| Crystal | Symmetry | Case | Theory | Remark | Result | expt. |
|---|---|---|---|---|---|---|
| EuCoAl4 | Pmma | - | PBE+U | - | largest spin moment on one atom 6.710 μB | - |
| gallium oxychloride (GaOCl) | - | two-dimensional (2D) nanosheet | HSE06@PBE | - | electron affinity 6.45 eV | - |
| La2Pt3Pd3 | P-4m2 | - | LDA | - | volume 17.6 Å³ per atom | - |
| BaSrZr2O6 | Cmmm | - | r²SCAN | doubtful: it includes the strain energy of another functional's geometry | energy relative to the Amm2 structure -0.84 meV/atom | - |
| ordered Hf0.5Zr0.5N | P4/mmm | +3% biaxial strain in the (001) plane | SevenNet-l3i5 (machine-learned potential) | without LO-TO splitting | top optical phonon 465 cm⁻¹ | - |
| In2GaP3 | Imm2 | +0.75% uniaxial strain along [100] | GLLB-SC | - | mean electron mass 0.11 electron masses | - |
| potassium hexachloropalladate(IV) (K2PdCl6) | Fm-3m | - | PBE | - | volume 27.4 Å³ per atom | volume 24.86 Å³/atom (diffraction) |
| Na4RhO4 | I4/m | - | MACE-MPA-0 (machine-learned potential) | - | shear modulus (Hill average) 19.98 GPa; Young's modulus (Hill average) 51.54 GPa; elastic constant C11 63.65 GPa; elastic constant C12 18.06 GPa; elastic constant C13 30.24 GPa; elastic constant C33 96.38 GPa | - |
| Hf2ZrVO8 | Cmmm | - | MACE-MPA-0 (machine-learned potential) | - | volume 12.3 Å³ per atom | - |
| Fe2MnNi2 | I4mm | - | PET-OMat-S (machine-learned potential) | - | volume 11.3 Å³ per atom | - |
| HfZrMoN3 | P3m1 | +1.2% biaxial strain in the (0001) plane | LDA | - | volume 10.9 Å³ per atom | - |
| Ti2CrN3 | Immm | - | SevenNet-l3i5 (machine-learned potential) | - | bulk modulus 240 GPa | - |
| cesium hexabromoselenate (Cs2SeBr6) | Fm-3m | -1.2% uniaxial strain along [111] | PBEsol | - | energy relative to the unstrained cell 0.353 meV/atom; uniaxial stress, positive in tension -0.253 GPa | - |
| Ga4N3As | P3m1 | - | PBEsol | - | volume 13.7 Å³ per atom | - |
| SnO | - | sheet, +2.4% biaxial strain in its plane | MACE-MPA-0 (machine-learned potential) | - | energy relative to the unstrained cell 6.702 meV/atom; mean in-plane stress, positive in tension 1.172 N/m | - |
| AgBPb | P63/mmc | - | PBE | - | density of states within about 0.2 eV of the Fermi level 0.215 states/eV per atom | - |
| LiBGeO4 | I-4 | -2.4% biaxial strain in the (001) plane | PBEsol | without LO-TO splitting | top optical phonon 927 cm⁻¹ | - |
| TaSi3C4 | P3m1 | - | r²SCAN | - | density of states within about 0.2 eV of the Fermi level 0.288 states/eV per atom | - |
| scandium aluminate (ScAlO3) | R3c | -1.6% biaxial strain in the (0001) plane | PET-MAD-S 1.6 (machine-learned potential) | - | energy relative to the unstrained cell 8.112 meV/atom; mean in-plane stress, positive in tension -8.376 GPa | - |
| TaNb2VO10 | Pm | - | PBEsol+U | doubtful: the differences between the cells may be largely numerical noise or rounding | hole mass (harmonic mean over directions) 2.545 m_e | - |
| titanium monosilicide (TiSi) | Cmmm | +0.5% biaxial strain in the (010) plane | MACE-MPA-0 (machine-learned potential) | without LO-TO splitting | top optical phonon 369 cm⁻¹ | - |
| Ni4AgCuSn2 | Pm | - | PW91 | - | density of states within about 0.2 eV of the Fermi level 0.588 states/eV per atom | - |
| NiCu3Al8 | C2 | - | SevenNet-0 (machine-learned potential) | without LO-TO splitting | top optical phonon 283 cm⁻¹ | - |
| 3R-MoSSe | R3m | +3% uniaxial strain along [11-20] | PBE+D3(BJ) | - | lattice constant c 18.27 Å; density 6.162 g/cm³; mean distance to the nearest neighbour 2.436 Å; shortest distance from S to its first shell of neighbours 2.396 Å; longest distance from S to its first shell of neighbours 2.420 Å; mean transverse strain -0.694 % | - |